DFT results

Crystal  Space group  Case  Method  Remark  Result  expt.
Ti4Cd2N  Fd-3m  (100) surface  r2SCAN+rVV10  -  WF 3.9 eV  -
Ba2NiScPO3  P4/nmm  -  PBEsol  -  formation energy per atom -2.4 eV per atom  -
ordered Pd$_3$As$_{0.0625}$P$_{0.9375}$  Cm, no. 8  -  r2SCAN  -  magnetic moment per atom 0.0 Bohr magnetons per atom  -
NdBi$_2$TiNbO$_9$  P2$_1$, no. 4  -  r2SCAN  -  cell volume per atom 13 A^3/atom  -
ScZrOs$_2$  Fm$\bar{3}$m, no. 225  (110) slab  r2SCAN  -  surface energy per unit area 2.5 J/m²  -
berlinite-type gallium(III) phosphate  -  -  r2SCAN  -  density ρ 3.56 g/cm³; energy above the lowest-energy combination of other phases -59 meV atom⁻¹; cohesive energy per atom 5.21 eV per atom  density 3.567 g/cm³ (trigonal)
Ta5Ge3B  P63/mcm  (10-10) surface  r2SCAN  -  WF 4.6 eV  -
Sr2Ti6O13  C2/m  (401) surface  r2SCAN  -  surface energy per unit area 0.9 J/m²  -
VRh$_4$Pt$_4$  I4/mmm, no. 139  (211) slab  r2SCAN  -  surface energy per unit area 2.5 J/m²  -
La$_{17}$MnSn$_6$O$_{36}$  P1, no. 1  -  r2SCAN  -  Debye-averaged speed of sound 2.66 km/s; maximum speed of sound in any direction 5.30 km/s; min. single-crystal sound speed (all directions) 2.04 km/s; polycrystalline acoustic impedance 29.3 MRayl; amorphous limit of the lattice thermal conductivity at 300 K from the Cahill model 0.74 W/(m K)  -
β-dialuminium titanium pentaoxide  Cmcm, no. 63  -  DD-RSH-CAM  -  calculated bandgap 6.6 eV  -
TmAlS3  Ama2  neutral S vacancy  HSE06+D3  4f moments left out  net moment change per monovacancy (ΔM$_{vac}$) 0.00 Bohr magnetons  -
TaMoReS$_6$  P1, no. 1  -  r2SCAN+rVV10  -  magnetic moment per atom 0.0 Bohr magnetons per atom  -
wolframite-type MgWO4  P2/c  -  r2SCAN  -  density ρ 6.89 g/cm³; energy above the lowest-energy combination of other phases -99 meV atom⁻¹; cohesive energy per atom 6.16 eV per atom  density 6.89 g/cm³
SnS$_2$ (stannic sulfide)  Fd$\bar{3}$m, no. 227  -  HSE06  -  calculated lowest direct bandgap 2.16 eV; calculated SOC-corrected band gap 2.01 eV  SnS2 (CdI2 type, P-3m1): smallest direct gap 2.88 eV (single crystal, forbidden direct transitions, optical absorption); SnS2 (hexagonal, P-3m1): band gap 2.3 eV
In$_2$Te  P$\bar{3}$m1, no. 164  -  r2SCAN  -  bulk modulus 27 GPa  -
Mg3SeS2  Cc  -  r2SCAN+rVV10  -  hydrogenic donor ionization energy E$_D$ 96.2 meV; effective donor Bohr radius a$_D$ 11.8 angstrom; static permittivity ε$_s$ in the screened Coulomb potential of a point charge 6.4  -
CuSeCN (cuprous selenocyanate)  R3m, no. 160  -  r2SCAN  -  density ρ 3.58 g/cm³; energy above the lowest-energy combination of other phases 363 meV atom⁻¹; cohesive energy per atom 4.45 eV per atom  -
RbBi$_4$Se$_7$  C2/m, no. 12  (51$\bar{2}$) slab  r2SCAN  -  VBM depth below vacuum 5.0 eV  -
phenakite-type lithium orthomolybdate  -  (3$\bar{1}$$\bar{2}$1) slab  r2SCAN  -  surface energy per unit area 0.4 J/m²  -
PdGe32Si31  P-43m  -  r2SCAN  -  magnetic moment per atom 0.0 Bohr magnetons per atom  -
Li$_8$BiMg$_{48}$Sc$_7$O$_{64}$  I4/mmm, no. 139  -  HSE06  -  calculated bandgap 4.8 eV  -
Sr$_2$ZnTeO$_6$  C2/m, no. 12  -  HSE06  -  calculated lowest direct bandgap 3.60 eV; calculated SOC-corrected band gap 3.60 eV; density ρ 6.13 g/cm³; energy above the lowest-energy combination of other phases 24 meV atom⁻¹  band gap 4.14 eV (powder, 298 K, diffuse reflectance)
YNiO3  Pnma  -  r2SCAN  -  equilibrium crystal shape (ECS) elongation 1.04; degree of flatness of the equilibrium particle shape 1; mean surface energy of the equilibrium morphology 1.493 J/m²; ΔE$_f$ (5 nm particle) -2.397 eV per atom; particle sphericity from the Wulff construction 0.93  -
FeCuSn  P4/nmm, no. 129  -  r2SCAN  -  formation energy per atom 0.1 eV per atom  -
Ag$_3$Zn$_4$F$_{12}$  Im$\bar{3}$, no. 204  -  HSE06  -  calculated bandgap 0.0 eV  -
LaSc$_3$Nb$_4$(PO$_4$)$_8$(SO$_4$)$_4$  P1, no. 1  -  r2SCANh  -  cell volume per atom 15 A^3/atom  -
Tm$_2$MnGe$_4$O$_{12}$  Cmme, no. 67  -  r2SCAN+U  4f moments left out; the magnetic order is undecided  magnetic moment per atom 0.0 Bohr magnetons per atom  -
RhCd$_7$Zn$_8$Sn$_{16}$Sb$_{32}$  P$\bar{4}$, no. 81  -  r2SCAN+rVV10  -  bulk modulus 48 GPa  -
Sc$_2$OsPb  P4/mmm, no. 123  (001) slab  r2SCAN  -  WF 4.2 eV  -
LiBa16Ag7Sc8O32  I4/mmm  -  r2SCAN  -  calculated bandgap 2.4 eV  -
Mg$_2$ZnS$_3$  Cc, no. 9  Zn-site Au  the study of a defect (r2SCAN, against HSE06's band edges)  -  defect formation energy E$_f$ (E$_F$ at midgap, most favorable chemical potentials) 1.05 eV  -